r²SCAN+D3(BJ) predicts that GaB3N4 [Imm2] has a theoretical lowest direct bandgap of 2.575 eV.
PET-OMat-S (machine-learned potential) predicts that ZnMgRu2Cr [Pmmn] has a Voigt–Reuss–Hill shear modulus of 69.81 GPa, a VRH-averaged elastic modulus E of 175.1 GPa, a Hill-averaged Poisson ratio of 0.254, a polycrystalline longitudinal elastic wave velocity v_l of 5.175 km/s, a polycrystalline shear wave velocity of 2.971 km/s and a θ_D^el of 403.5 K.
HSE06 predicts that MgY2Se4 [I-4] (on the lattice of MgIn2Se4) has an avg. NN distance r_NN of 2.574 Å and a ⟨d⟩ from the Y site to its 4 NNs of 2.682 Å.
r2SCAN predicts that V2NbTaO6 [R3] has a magnetic moment per atom of 0.40 Bohr magnetons per atom.
r²SCAN+rVV10 predicts that silver antimony sulfide [Pma2] has a 589 nm reflectivity of 54.03 %, an Im(ñ) at 589 nm of 3.189, a refractive index n (λ = 193 nm) of 1.542 and an Im(ñ) at 193 nm of 1.896.
r2SCAN predicts that TlBiAg2Se4 [C2/m] has a mean atomic volume of 24.0 Å^3/atom.
HSE06 gives Zn2Au2Ca3Sb4 [P-3m1] (remark: doubtful: it includes the strain energy of another functional's geometry) an E_f of -0.73 eV/atom.
HSE06+D3(BJ) predicts that W3NbS3Se5 [P3m1] (under biaxial strain of -1% in the (0001) plane) has a theoretical E_g of 0.00 eV.
HSE06 gives a nanosheet of cadmium iodide a VBM depth below vacuum of 7.04 eV.
evGW0@r²SCAN predicts that trirutile-type lithium hexafluorotitanate (under biaxial strain of +1.6% in the (100) plane) has a theoretical lowest direct bandgap of 9.554 eV.
PET-OMat-S (machine-learned potential) gives Zr2PtIr3Si4 [P-4m2] an E_f of -0.92 eV/atom.
GW (G0W0@HSE06) predicts that SrBaO4 [C2/m] (pressure: 8 GPa) has a theoretical E_g of 5.10 eV.
PBEsol gives SnMnNa2S4 [I-4] a largest single-site spin moment (m_max) of 4.095 Bohr magnetons and an optical transition energy (median) of 5.006 eV.
r2SCAN gives Bi2Ca2SrBaO [I4mm] a mean atomic volume of 30.3 Å^3/atom.
r²SCAN+D4 gives C9H3Cl2NO2S [C2/c] (pressure: 3 GPa) a m_e* of 2.96 m_0.
r2SCAN predicts that Sr4SiGeO8 [Cmmm] has a m_e* of 0.44 m_0.
rMS-RPBEl gives CdI2-type SiS2 [P-3m1] (+6.75% shear strain between [0001] and [11-20]) a m_e* of 0.38 m_0.
r2SCAN gives Cu2Pd8Fe [C2/m] (under biaxial strain of -2% in the (001) plane) a mean atomic volume of 13.9 Å^3/atom.
PET-OMat-S (machine-learned potential) predicts that PtNb5 [C2/m] (remark: without LO-TO splitting) has a highest Γ-point phonon frequency of 237 1/cm.
PBEsol predicts that Y2NiO4 [I4/mmm] (on the lattice of La2NiO4) has a largest single-site spin moment (m_max) of 1.192 Bohr magnetons.
mBJ gives ScMgNO [Pbcm] (remark: doubtful) a hole effective mass (harmonic mean over directions) of 0.564 m_0.
r2SCAN predicts that IrGe [Pnma] has a mean atomic volume of 15.6 Å^3/atom. Experiment gives it a volume of 15.37 Å³/atom (diffraction).
PET-OMAD-S (machine-learned potential) gives Si3C2Ge [C222] (pressure: 3 GPa) a mean atomic volume of 13.0 Å^3/atom.
PBEsol predicts that PdBa3O4 [R-3c] has a theoretical E_g of 0.00 eV.